First-principles data

Task: estimate the MS2 result for potassium hexachlorotantalate(IV) (I4/mmm).
Answer: volume 27.0 Å³/atom
Measurements on K2TaCl6 (Fm-3m) find a volume of 27.72 Å³/atom (293 K, diffraction).

Task: estimate the PBEsol result for BeTa2 (I4/mcm).
Answer: volume 14.5 Å³/atom

Q: What does EAM (force field) give for AlW2 (Fmmm) (remark: doubtful: it relaxed to a cell whose proportions differ from the given one's by over 8%)?
A: The volume is 16.7 Å³/atom.

Q: What does PBE give for YAgF4 (R-3m)?
A: The volume is 15.2 Å³/atom.

Task: estimate the r2SCAN result for Lu3InAl4O12 (R3).
Answer: volume 10.1 Å³/atom

Task: estimate the PBE+D3(BJ) result for Sn4S4Te3Se (P3m1).
Answer: volume 25.9 Å³/atom

Task: estimate the LDA result for Cd2TeSe (P-4m2).
Answer: volume 30.1 Å³/atom

Task: estimate the SevenNet-l3i5 (machine-learned potential) result for TiC2O6 (C222).
Answer: volume 11.4 Å³/atom

Q: What does PBEsol give for KCu3S2 (C2/m)?
A: The volume is 17.2 Å³/atom.
As measured, it has a volume of 18.23 Å³/atom (diffraction).

Q: What does rVV10 give for lead dibromide (P3m1)?
A: The volume is 35.5 Å³/atom.
In experiments on PbBr2 (Pnma), the volume is 30.34 Å³/atom (diffraction).

Task: estimate the vdW-DF-C09 result for SnPbGe2Si2 (P1).
Answer: volume 26.7 Å³/atom

Task: estimate the r2SCAN result for Li2TaNbO6 (R3).
Answer: volume 10.5 Å³/atom

Task: estimate the PBE result for CrMo3 (Fm-3m).
Answer: volume 14.8 Å³/atom

Q: What does PBE give for Al3Ga3As4Sb2 (Cm)?
A: The volume is 25.7 Å³/atom.

Q: What does rigid-ion Morse (force field) give for zirconium(IV) silicate (I-4m2) (remark: doubtful: it relaxed to a cell whose proportions differ from the given one's by over 8%)?
A: The volume is 11.7 Å³/atom.
Experimentally, ZrSiO4 (I41/amd) has a volume of 10.97 Å³/atom (diffraction).

Q: What does SevenNet-0+D3(BJ) (machine-learned potential) give for NaH4AsO5 (P21/m)?
A: The volume is 10.4 Å³/atom.
In the lab, it shows a volume of 10.66 Å³/atom (diffraction).

Task: estimate the EAM (force field) result for Co2FeAl (P4/mmm).
Answer: volume 12.2 Å³/atom

Task: estimate the PBEsol result for GeSi3C3Sn (R3m).
Answer: volume 13.8 Å³/atom

Q: What does MACE-MPA-0 (machine-learned potential) give for CdTiO3 (R32)?
A: The volume is 12.2 Å³/atom.
As measured, CdTiO3 (Pna21) has a volume of 11.03 Å³/atom (diffraction).

Task: estimate the MACE-MPA-0 (machine-learned potential) result for MgAg2GeTe4 (C2).
Answer: volume 33.2 Å³/atom

Task: estimate the PET-MAD-S 1.6 (machine-learned potential) result for Ta2NbC3 (Immm).
Answer: volume 11.2 Å³/atom

Q: What does PBEsol give for potassium auride oxide (Pm-3m)?
A: The volume is 27.8 Å³/atom.
As measured, it has a volume of 28.78 Å³/atom (diffraction).

Q: What does PBE give for PtSi2C2Sn (Imm2)?
A: The volume is 14.4 Å³/atom.

Q: What does PBEsol+D3 give for Cs3KNa4Se4 (P-43m)?
A: The volume is 36.5 Å³/atom.

Task: estimate the PBE result for Zn3Si2GeN6 (P31m).
Answer: volume 11.2 Å³/atom

Task: estimate the PBE+D3 result for CdI2-type magnesium dibromide.
Answer: volume 26.9 Å³/atom

Q: What does Tersoff (force field) give for alpha-quartz silicon(IV) oxide (P3221)?
A: The volume is 13.7 Å³/atom.
Measurements on it find a volume of 12.56 Å³/atom (diffraction).

Task: estimate the PBEsol result for Zn4HfZr3O12 (R3).
Answer: volume 11.6 Å³/atom

Q: What does r²SCAN+rVV10 give for FeVO3 (R3c)?
A: The volume is 9.9 Å³/atom.

Task: estimate the MACE-MPA-0 (machine-learned potential) result for InScZnO4 (R3m).
Answer: volume 13.1 Å³/atom

Q: What does MACE-MPA-0 (machine-learned potential) give for CeZr3O8 (Pm-3m)?
A: The volume is 12.0 Å³/atom.

Q: What does PBE give for Ti2TaVO8 (P1)?
A: The volume is 11.0 Å³/atom.